First-principles data

formula; space group; system; theory; result; experiment
Au2B3; P6_3/mmc; -; PBE; "crystallographic density D_x 11.63 g/cm3; mean nearest-neighbour (NN) spacing 2.079 Å; unit-cell edge length a 3.038 Å; average distance from the Au site to its 7 nearest neighbors 2.560 Å"; -
TiGe2O6; C2; -; PBEsol; "crystallographic density D_x 3.499 g/cm3; mean nearest-neighbour (NN) spacing 1.754 Å; unit-cell edge length a 9.530 Å; b-axis lattice constant 4.983 Å; c-axis lattice parameter 5.780 Å; lattice angle β of the conventional cell 91.51 °"; -
MgCd2O3; Cmc2_1; -; PBEsol; "crystallographic density D_x 5.898 g/cm3; mean nearest-neighbour (NN) spacing 2.109 Å; unit-cell edge length a 3.638 Å; b-axis lattice constant 19.61 Å; c-axis lattice parameter 4.689 Å; average distance from the Cd site to its 4 nearest neighbors 2.253 Å"; -
zinc-blende BP; F-43m; -; PBE; "crystallographic density D_x 2.954 g/cm3; mean nearest-neighbour (NN) spacing 1.969 Å; unit-cell edge length a 4.546 Å; average distance from the P site to its 4 nearest neighbors 1.969 Å"; density = 2.9 g/cm³ (sphalerite, low-temperature form), a = 4.54 Å (cubic)
Ca2MgH4Bi2O10; P-1; -; PBEsol; "crystallographic density D_x 4.909 g/cm3; mean nearest-neighbour (NN) spacing 1.688 Å; unit-cell edge length a 5.982 Å; b-axis lattice constant 5.988 Å; c-axis lattice parameter 7.655 Å; average distance from the Bi site to its 4 nearest neighbors 2.034 Å"; -
cubic SnTe; -; biaxially strained by +1% in the (001) plane; PBEsol; "crystallographic density D_x 6.448 g/cm3; mean nearest-neighbour (NN) spacing 3.144 Å; smallest first-neighbour distance of tin 3.144 Å; longest Sn bond length in the first coordination shell 3.176 Å; perpendicular strain ε_⊥ along the (001) normal -0.034 %"; unstrained SnTe (Fm-3m): density = 6.478 g/cm³
Mo; Im-3m; -; PBEsol; "crystallographic density D_x 10.42 g/cm3; mean nearest-neighbour (NN) spacing 2.708 Å; unit-cell edge length a 3.127 Å; average distance from the Mo site to its 8 nearest neighbors 2.708 Å"; density = 10.2 g/cm³ (cubic), a = 3.146 Å (X-ray powder camera)
ordered InP0.875As0.125; R3; -; PBEsol; "crystallographic density D_x 5.381 g/cm3; mean nearest-neighbour (NN) spacing 2.539 Å; unit-cell edge length a 10.19 Å; c-axis lattice parameter 12.46 Å; average distance from the In site to its 4 nearest neighbors 2.581 Å"; -